ZnSnF6 (R-3): calculated and measured properties

Volume. Calculations give 13.71 Å³/atom with PBEsol, 14.55 Å³/atom with HSE06, 14.58 Å³/atom with PET-OMat-S (machine-learned potential), 14.74 Å³/atom with PBE, 14.52 Å³/atom with PBE0, 12.85 Å³/atom with PET-MAD-S 1.6+D3(BJ) (machine-learned potential), 12.09 Å³/atom with LDA, 15.33 Å³/atom with rMS-RPBEl, 13.28 Å³/atom with r2SCAN, 12.66 Å³/atom with r2SCAN+rVV10, 13.37 Å³/atom with rev-vdW-DF2, 13.17 Å³/atom with PET-MAD-S 1.6 (machine-learned potential), 13.27 Å³/atom with r2SCAN+U and 13.36 Å³/atom with vdW-DF. Experiment gives 13.55 Å³/atom (diffraction).

Lattice constant c. Calculations give 13.86 Å with HSE06, 13.94 Å with r2SCAN and 13.88 Å with PBEsol. In the lab it is 13.801 Å (powder).

Lattice constant a. Calculations give 5.138 Å with r2SCAN, 5.395 Å with HSE06 and 5.188 Å with PBEsol. Experiment gives 5.216 Å (powder).